Calculated properties

[MEAM (force field)] MnFeNi6 (P4/mmm), +1.6% biaxial strain in the (001) plane: volume = 11 Å³/atom
[MS2] Pb2SSe (Pmm2): computed band gap = 0.6 eV; vs experiment: PbS0.5Se0.5 (alloy, Fm-3m): band gap 0.33 eV (300 K)
[PBEsol] Co4HfZrSi4 (C2/m), -1% uniaxial strain along [100]: longest distance from Co to its first shell of neighbours = 2.226 Å, mean transverse strain = 0.289 %
[SevenNet-0 (machine-learned potential)] LaLiNb3O9Sr (P3m1): volume = 13 Å³/atom
[PET-OMat-S (machine-learned potential)] MgMnSc4Se8 (F-43m): energy of formation = -1.5 eV/atom
[r2SCAN] YNbO4 (P-4m2), at 20 GPa: change in volume = -8.556 %
[PBEsol] InLaO6Sc2 (R32): energy of formation = -3.0 eV/atom
[PW91] Pb2SnHf3O9 (P4/mmm) (remark: doubtful): mean electron mass = 0.27 m_e
[LDA] Hf3MoN4 (Imm2): volume = 11 Å³/atom
[B3LYP] hafnium titanate (HfTiO4) (C2), under biaxial strain of +2% in the (001) plane, other dimensions fixed: computed smallest direct gap = 4.873 eV
[PBE+D4] rhombohedral bismuth(III) selenide: computed band gap = 0.1 eV; vs experiment: band gap 0.27 eV (tetradymite, 298 K)
[rSCAN] CuNi (P-6m2) (remark: doubtful): density of states within about 0.2 eV of the Fermi level = 0.793 states/eV per atom, spin polarisation near the Fermi level = -48.90 %, largest spin moment on one atom = 0.382 μB
[HSE06@PBE] F2OPb2 (C2/m): computed band gap = 3.7 eV
[PBEsol] silicon (Si): Poisson's ratio (Hill average) = 0.231, Vickers hardness (empirical estimate) = 9.304 GPa, longitudinal speed of sound in a polycrystal = 8.696 km/s, transverse speed of sound in a polycrystal = 5.145 km/s, elastic Debye temperature = 624.7 K; vs experiment: Poisson's ratio 0.22 (polycrystal, polysilicon), microindentation hardness 11.27 GPa, longitudinal speed of sound 8.929 km/s (298 K, quasi-isotropic), transverse speed of sound 5.5 km/s, Debye temperature 645 K (diamond, 300 K)
[CHGNet 0.3.0 (machine-learned potential)] iron digermanide (FeGe2) (Fmmm), biaxially strained by +2% in the (001) plane: energy relative to the unstrained cell = 3.990 meV/atom, mean in-plane stress, positive in tension = 2.498 GPa
[PBE] HfNbSi2 (Pmmn): volume = 17 Å³/atom
[PBE] CN2TaZr2 (P3m1), 6 GPa: volume = 12 Å³/atom
[LDA] Co3NiSi8 (R-3m), biaxially strained by -1% in the (0001) plane: volume = 12 Å³/atom
[PBE+D3(BJ)] AsBr2CuI2 (P2/m), 1.5 GPa: lattice constant a = 6.092 Å, lattice constant b = 3.881 Å, lattice constant c = 6.838 Å, density = 5.673 g/cm³, mean distance to the nearest neighbour = 2.709 Å, mean distance from the As site to its 6 nearest neighbours = 2.742 Å
[LAK] AsO6Pb2V (Pmm2), at the lattice parameters of Pb2AsTaO6: density of states within about 0.2 eV of the Fermi level = 0.213 states/eV per atom, spin polarisation near the Fermi level = 73.57 %, largest spin moment on one atom = 0.325 μB
[PBE] La2TiGaO6 (P4/mmm), at 20 GPa (remark: doubtful): density of states at the Fermi level = 0.321 states/eV per atom, spin polarisation near the Fermi level = 52.11 %
[PBE] HfMoO5 (Pm), +1.5% [100] uniaxial strain: computed band gap = 0.7 eV
[PBE] In2NP (P-4m2): volume = 21 Å³/atom
[PBEsol] Mo2Se3Te (P3m1), uniaxially strained by +2.4% along [11-20], zero transverse strain: computed smallest direct gap = 1.005 eV; vs experiment: Mo2Se3Te (alloy, P63/mmc): optical gap 1.42 eV (1 layer, photoluminescence peak)
[rigid-ion Morse (force field)] O6Si2Ti (C222), 2 GPa (remark: without LO-TO splitting): top optical phonon = 1088 cm-1
[optB88-vdW] AsCu6SbSe8 (Amm2), biaxially strained by +1.5% in the (001) plane: volume = 24 Å³/atom
[PBEsol] half-Heusler BiCoZr: energy of formation = -0.5 eV/atom
[HSE06] β-manganese dioxide, biaxially strained by -1.5% in the (001) plane: net moment = 0.0 μB/atom
[RPBE] O4VW (P2/m): density of states within about 0.4 eV of the Fermi level = 0.451 states/eV per atom, largest spin moment on one atom = 1.660 μB
[PBE+D3(BJ)] MgO2Zn (P3m1): volume = 12 Å³/atom
[r2SCAN] CrMoN4W2 (P3m1): volume = 10 Å³/atom
[MACE-MPA-0 (machine-learned potential)] O4TeZn (Pnma) (remark: without LO-TO splitting): top optical phonon = 769 cm-1